1. Ga5PdU (space group P4/mmm, no. 123): r²SCAN site magnetic moment (max.) 2.19 μ_B, magnetic polarization J 0.00 T, abs((N_↑ − N_↓)/(N_↑ + N_↓)) at EF 0.0 %, energy gain of the FM state over the most stable alternative spin configuration -84 meV per magnetic atom; vs experiment: ordered moment = 0.33 μB (single crystal, for U, neutron diffraction)
2. Cl9MnNa3Th (space group R-3, no. 148): r2SCAN+U+rVV10 (remark: the magnetic order is undecided) site magnetic moment (max.) 4.50 μ_B, magnetic polarization J 0.16 T, energy gain of the FM state over the most stable alternative spin configuration 0.0 meV per magnetic atom
3. Co (cobalt) (space group P63/mmc, no. 194): PBE site magnetic moment (max.) 1.72 μ_B, magnetic polarization J 1.74 T, abs((N_↑ − N_↓)/(N_↑ + N_↓)) at EF 70 %, energy gain of the FM state over the most stable alternative spin configuration 45 meV per magnetic atom; vs experiment: Co (hexagonal, P63/mmc): saturation magnetisation = 1.759 T; Co (phase not stated): ordered moment = 1.71 μB (for Co, spin moment, 3d plus 4s, neutron diffraction)
4. CdCrF5 (space group Immm): r2SCAN+U+rVV10 site magnetic moment (max.) 2.38 μ_B, magnetic polarization J 0.00 T, energy gain of the FM state over the most stable alternative spin configuration -18 meV per magnetic atom